Calculated properties

We ran DFT (r2SCAN) on Pt$_{2}$CuIn intermetallic [I4/mmm, no. 139] and found that its a is 4.063 angstrom, its c is 7.468 angstrom, its crystal density is 15.31 g/cm³, its average nearest-neighbor distance ⟨d$_{NN}$⟩ is 2.759 angstrom and its minimum nearest-neighbour distance for Pt is 2.759 angstrom.
We ran DFT (r2SCAN) on NbPt2 [Immm] and found that its a is 2.807 angstrom, its b-axis lattice constant is 3.971 angstrom, its c is 8.518 angstrom, its crystal density is 16.90 g/cm³ and its average nearest-neighbor distance ⟨d$_{NN}$⟩ is 2.802 angstrom. Experimentally, it has a = 2.801, b = 3.951, c = 8.459 Å (diffraction, on the paper's own axes).